HfSSe (space group Cm) by PET-OMat-S+D3(BJ) (machine-learned potential) => atomic volume 23 Å³/atom
ScInS3 (space group Cm) by DFT (PBE) => atomic volume 22 Å³/atom
TaFeP (space group Pnma) by DFT (PBEsol) => atomic volume 12 Å³/atom
silicon(IV) oxide (space group Pna2_1) by DFT (PBEsol) => atomic volume 15 Å³/atom; vs experiment: SiO2 (P3121): volume = 12.58 Å³/atom (diffraction)